First-principles data

AuAsF4 (Cmmm) was studied in HSE06@PBE, where its calculated direct band gap equals 2.567 eV.
Within PBEsol, Zn3Bi2 (Pn-3m) (at 1.5 GPa) (remark: doubtful) is found to have a near-Fermi-level density of states (DOS, window half-width ≈ 0.2 eV) of 0.272 states/eV per atom.
Within PBEsol, cubic PTO (Pm-3m) (Pmmm initial structure) is found to have a total energy with respect to the P4mm structure of 18.23 meV atom⁻¹.
ordered Ge1.5Si1.5N4 (Imm2) (biaxial ε∥ = +1.5%, (001) plane) was studied in LDA (remark: without LO-TO splitting), where its highest Γ-point phonon frequency equals 900 cm^-1.
Within HSE06, ordered Ge0.9Si0.1 (I-4m2) (under +1.2% shear between [001] and [100]) (remark: doubtful: the step to a band edge, which was taken from another method's bands, may not hold here) is found to have a calculated band gap of 0.80 eV.
molybdenum dinitride (P6_3/mmc) was studied in r²SCAN, where its C33 equals 1001 GPa, its C44 equals 217.7 GPa, its ν (Hill average) equals 0.244, its polycrystalline P-wave velocity equals 9.393 km s⁻¹, its transverse sound velocity vt of the polycrystalline aggregate equals 5.468 km s⁻¹ and its ΘD (elastic) equals 853.7 K.
Within PBE, Co (Fm-3m) is found to have a magnetic moment of 1.69 μ_B/atom. Experiment gives Co (Fm-3m) a saturation moment per atom of 1.75 μB (fcc).
Within r²SCAN, c-boron nitride (biaxial ε∥ = +1%, (001) plane) is found to have an atomic volume of 6.0 Å3/atom. Measurements on unstrained BN (F-43m) find a volume of 5.91 Å³/atom (diffraction).
CaBi2SnO6 (R-3) was studied in AM05, where its me* equals 0.58 mₑ.
Within PBE, TiTa3N4 (R-3m) (at 2 GPa) is found to have a calculated band gap of 0.00 eV.
TlAl7 (R-3m) was studied in r²SCAN, where its electronic density of states at the Fermi level N(EF) equals 0.407 states/eV per atom.
Within PET-OMat-S (machine-learned potential), Li2CuSn (F-43m) is found to have a frequency of the lowest Γ-point optical mode (negative values denote imaginary frequencies) of 134.6 cm^-1.
Within optB86b-vdW, HfZrCN (P2/m) (-1% uniaxial strain along [001]) is found to have a near-Fermi-level density of states (DOS, window half-width ≈ 0.2 eV) of 0.254 states/eV per atom, a strain-induced change in total energy of 1.846 meV atom⁻¹ and a uniaxial stress σ (positive in tension) of -4.431 GPa.
Within PBEsol, Ta2NbGe3Si3 (C2) ([100] axis strained uniaxially by +0.5%) is found to have a longest Ge bond length in the first coordination shell of 2.853 Å and a ⟨ε⊥⟩ of -0.087 %.
Y2GeSiO7 (Cm) was studied in PBE0@PBE, where its calculated band gap equals 7.13 eV.
Within PBE, NiRuAl2 (P4/mmm) is found to have a near-Fermi-level density of states (DOS, window half-width ≈ 0.2 eV) of 0.345 states/eV per atom and a mean Fermi speed of 5.336 10⁵ m/s.
ordered Sc0.5Al0.5N (P3m1) (at 10 GPa) was studied in PBEsol, where its me* equals 0.50 mₑ.
Nb5C2N3 (Immm) (biaxial ε∥ = +2.4%, (001) plane) was studied in LDA, where its near-Fermi-level density of states (DOS, window half-width ≈ 0.2 eV) equals 0.444 states/eV per atom.
PdSn (R-3m) was studied in PBE, where its calculated band gap equals 0.00 eV. In the lab, PdSn (B31, Pnma) shows a band gap of 0 eV (a metal, no gap).
NaHgCrF6 (P4_2nm) was studied in PBE+U, where its maximum site-projected spin moment equals 2.920 μB.
Hf2Ti2S7Se (Cm) was studied in PET-MAD-S 1.6 (machine-learned potential), where its atomic volume equals 21.7 Å3/atom.
Within PBE+D3(BJ)-ATM, SnZrO3 (R3m) (biaxial ε∥ = +0.5%, (0001) plane) is found to have a static relative permittivity of 27.0.
Ni3Fe (R-3m) (uniaxial [11-20] strain of +2%, laterally clamped) was studied in PBEsol, where its calculated band gap equals 0.00 eV.
W2MoS6O3 (Cmmm) was studied in PBE, where its atomic volume equals 23.0 Å3/atom.
Within r2SCAN+rVV10, akimotoite (magnesium metasilicate) ([0001] axis strained uniaxially by +2%) is found to have a strain-induced change in total energy of 3.825 meV atom⁻¹ and a uniaxial stress σ (positive in tension) of 6.973 GPa.
Within PBEsol, In3GaAl2N6 (P3m1) ([1-100] axis strained uniaxially by +1.5%) is found to have a unit-cell parameter a of 3.359 Å, a cell length c of 32.65 Å, a ρ of 5.807 g/cm3, an average nearest-neighbour interatomic distance of 1.980 Å, a distance from gallium to the closest atom in its first coordination shell of 1.926 Å and a longest Ga bond length in the first coordination shell of 2.026 Å.
Fe2VAs3O12 (Cmm2) was studied in PBE+U, where its maximum site-projected spin moment equals 4.290 μB.
Within PBE+U, Ag2Co2TeO6 (C2/m) is found to have an atomic volume of 14.5 Å3/atom.
A 2D form of tin disulfide was studied in r²SCAN, where its IP equals 7.12 eV.
Within r²SCAN, Rb3CrF6 (Fm-3m) is found to have a maximum site-projected spin moment of 2.870 μB.
Within PBEsol, Al4P3As (Amm2) (on the lattice of Ga4P3As) is found to have a ΘD (elastic) of 482.9 K.
SrSnS3 (Pnma) ([100] axis strained uniaxially by +3%) was studied in PBE+D3(BJ), where its mh* (harmonic average over directions) equals 0.841 mₑ, its strain-induced change in total energy equals 3.234 meV atom⁻¹ and its uniaxial stress σ (positive in tension) equals 1.431 GPa.